First-principles data

We ran B3LYP on Cd2Zn3SeTe4 (R3m) (at 2 GPa) and found that its calculated energy gap is 1.73 eV.
We ran optB88-vdW on ordered ReSe0.5Te1.5 (#11) and found that its calculated energy gap is 0.00 eV.
Measurements on unstrained InSb (ZnS type, F-43m) find a band gap of 0.17 eV (298 K). We ran r2SCAN+D3(BJ) on wurtzite InSb (#186) (biaxially strained by +1% in the (10-10) plane) and found that its calculated energy gap is 0.00 eV.
We ran GLLB-SC on corundum-type Mg4Ta2O9 (biaxially strained by +3% in the (11-20) plane) and found that its calculated energy gap is 7.10 eV.
Experiment gives unstrained BiB3O6 (C2) a band gap of 4.55 eV (single crystal). When α-BiB3O6 (#5) (biaxially strained by +1.5% in the (100) plane) is calculated with mBJ, the calculated energy gap is 5.26 eV.
When GeSi2O6 (#21) is calculated with DFT (LDA), the calculated energy gap is 4.58 eV.
We ran DFT-PBEsol on Rb4ZrSe4 (P-43m) (-2% biaxial strain in the (110) plane) and found that its calculated energy gap is 2.68 eV.
We ran DFT (r2SCAN) on ordered Sn0.875Si0.125 (#156) (biaxially strained by -0.75% in the (10-10) plane) and found that its calculated energy gap is 0.00 eV.
We ran GW (G0W0@PBE) on TaNbO5 (Pm) (+1% uniaxial strain along [100]) and found that its calculated energy gap is 3.08 eV.
We ran GLLB-SC on NaSrP (#189) (biaxially strained by +1% in the (0001) plane) and found that its calculated energy gap is 2.96 eV.
We ran PBE+D3(BJ) on InGaPSb (#6) ([100] axis strained uniaxially by -2.25%) and found that its calculated energy gap is 0.00 eV.
When Ge2Sc2S2Te3 (Cm) (at 6 GPa) is calculated with hybrid DFT (HSE06), the calculated energy gap is 0.78 eV.
Experiment gives In0.75Ga0.25P (P63mc) a band gap of 1.6 eV (nanostructure, 10 K, photoluminescence assigned to band-to-band emission). When ordered In0.75Ga0.25P (#215) is calculated with AM05, the calculated energy gap is 0.98 eV.
We ran PBE0@PBE on cubic perovskite SnHfO3 (P = 3 GPa) and found that its calculated energy gap is 3.37 eV.
In experiments on CdCl2 (R-3m), the band gap is 6.4 eV (single crystal, near-normal-incidence reflectance). We ran PBE+D3(BJ) on CdCl2 (#164) and found that its calculated energy gap is 3.50 eV.
When KMgSb (P4/nmm) (-3% biaxial strain in the (001) plane, other dimensions held) is calculated with HSE06@PBE, the calculated energy gap is 2.00 eV.
When a 2D sheet of InCl is calculated with HSE06@PBE, the calculated energy gap is 3.51 eV.
When ordered Mg0.6Zn0.4O (#12) ([001] axis strained uniaxially by -3%) is calculated with DFT-PBEsol, the calculated energy gap is 2.62 eV.
We ran DFT (r2SCAN) on Al2Ta3C5 (#12) and found that its calculated energy gap is 0.00 eV.
When NiRu3Al3 (#8) is calculated with DFT (LDA), the calculated energy gap is 0.00 eV.
In the lab, Si0.5Ge0.5 (alloy, amorphous) shows an optical gap of 1.43 eV (film, hydrogenated a-Si,Ge:H, about 50 at.% Ge, magnetron sputtered, Tauc plot). We ran DFT-PBEsol on SiGe (Ama2) (-1.6% uniaxial strain along [100]) and found that its calculated energy gap is 0.18 eV.
When Li7MnAs4 (#111) is calculated with DFT-PBE, the calculated energy gap is 0.00 eV.
Measurements on AgI (F-43m) find a band gap of 2.8 eV (zincblende). We ran GFN1-xTB (tight binding) on zinc-blende AgI and found that its calculated energy gap is 2.67 eV.
When In3Ga2AlP6 (#8) ([100] axis strained uniaxially by +1%) is calculated with PBE0@PBE, the calculated energy gap is 2.27 eV.